DFT results

* YBiO2Se (Cmcm), ε_biax = +2.4% in the (100) plane: TASK computed Eg (direct) 2.849 eV
* Cu2SiSe3 (Cc): PET-OMAD-S (machine-learned potential) configurational energy (Imm2 ordering taken as zero) -2.313 meV atom⁻¹
* Co2CuAl3 (P4/mmm): LDA DOS within ~0.2 eV of EF 0.412 states/eV per atom
* CuGaF4 (P-43m), under an applied pressure of 4 GPa: PET-OMat-S (machine-learned potential) atomic volume 14.2 Å³ per atom
* IrPd2 (Pnma), constrained to the CoPd2 lattice: PBEsol+DMFT largest local d moment surviving at long times in the paramagnet 0.051 μ_B, maximum equal-time d-shell moment 0.773 μ_B, quasiparticle mass enhancement 1.044
* RbPtO6I (P-31m): r²SCAN atomic volume 17.5 Å³ per atom
* ordered Hf0.25Zr0.75Si2 (Pm): HSE DOS within ~0.4 eV of EF 0.224 states/eV per atom
* Ag2PtI3Br (Amm2), constrained to the K2PtI3Br lattice: r²SCAN mean nearest-neighbour distance 2.650 Å, mean distance between the silver site and the 8 closest atoms 3.630 Å
* copper(I) dicyanamide (CuC2N3) (Pnma), under an applied pressure of 4 GPa: GGA-PBEsol (remark: doubtful) average electron effective mass 0.77 m₀
* C15 ScAl2: MACE-MPA-0 (machine-learned potential) atomic volume 18.3 Å³ per atom
* Sn6GeSi5 (P3m1), +0.75% biaxial strain in the (11-20) plane: PET-MAD-S 1.6+D3(BJ) (machine-learned potential) strain energy 1.027 meV atom⁻¹, ⟨σ∥⟩ (tension positive) 0.806 GPa
* Mg6GeO8 (Fm-3m), ε_biax = -0.8% in the (001) plane: mTASK (remark: doubtful) harmonic average of the effective mass of holes over crystal directions 1.751 m₀
* Mg4Cd4S7Se (P3m1): PET-OMat-S+D3(BJ) (machine-learned potential) lowest ω_opt(Γ) (< 0 if imaginary) 21.60 cm^-1
* BaSrMgH6 (P3m1): N12 bulk elastic modulus 43 GPa
* Cu2Ni (P-3m1): GGA-PBEsol DOS within ~0.2 eV of EF 0.587 states/eV per atom, average electron speed at the Fermi level 4.793 10⁵ m/s
* LiAgHgSiS4 (Pc), constrained to the LiAgHgSiSe4 lattice: GGA-PBEsol mean nearest-neighbour distance 2.333 Å, mean distance between the sulfur site and the 4 closest atoms 2.529 Å
* PbHgSe2 (Pmc21): AM05 (remark: doubtful) average electron effective mass 0.55 m₀
* Y5Sn3 (P63/mcm): SevenNet-0 (machine-learned potential) atomic volume 28.8 Å³ per atom; vs lab value: volume 28.03 Å³/atom (diffraction)
* ordered PbHf0.5Ti0.5O3 (Fm-3m): GGA-PBEsol (remark: doubtful) average electron effective mass 0.77 m₀
* Zr3Pt2NiGe3 (P3m1), ε_biax = -0.5% in the (11-20) plane: r²SCAN+SOC (remark: doubtful) average electron effective mass 1.21 m₀
* InGeBi (Cm), constrained to the InGeSb lattice: optB86b-vdW DOS within ~0.2 eV of EF 0.412 states/eV per atom
* LaYFe2CSi2 (Cm), +1.2% uniaxial strain along [010]: GGA-PBEsol computed energy gap 0.00 eV
* zirconium(IV) sulfide (ZrS2) (Pmmn): GGA-PBEsol E_f -1.43 eV per atom; vs lab value: ZrS2 (P-3m1): formation enthalpy -1.956 eV/atom (298 K)
* MnGe2 (I4/mcm): HSE computed energy gap 0.00 eV
* Pd20AgAu3 (I4/mmm), [110] axis strained uniaxially by +2.4%: GGA-PBEsol DOS within ~0.4 eV of EF 1.461 states/eV per atom, strain energy 2.122 meV atom⁻¹, axial stress under uniaxial loading (tensile positive) 1.956 GPa
* HfAl3C3Si (R3m): GGA-PBEsol E_f -0.06 eV per atom
* ordered CdS0.5Se0.5 (Cccm): GGA-PBEsol (remark: doubtful: it relaxed to a cell whose proportions differ from the given one's by over 8%) atomic volume 21.1 Å³ per atom
* ordered GeS1.5Se0.5 (Cm): evGW0@r²SCAN computed energy gap 3.69 eV
* GeBi2Se2Te2 (R-3m): r²SCAN+rVV10 atomic volume 28.2 Å³ per atom
* YPtMn (Pmma): GGA-PBEsol (remark: not the ground state; without LO-TO splitting) highest phonon wavenumber at q = 0 (without LO–TO splitting) 287 cm^-1
* Ti5Mo4Al (P4/mmm): r²SCAN atomic volume 15.9 Å³ per atom
* ordered ZnSe0.25Te0.5S0.25 (Cm), under uniaxial strain of +1.6% in the [001] direction, other dimensions fixed: GLLB-SC computed energy gap 1.50 eV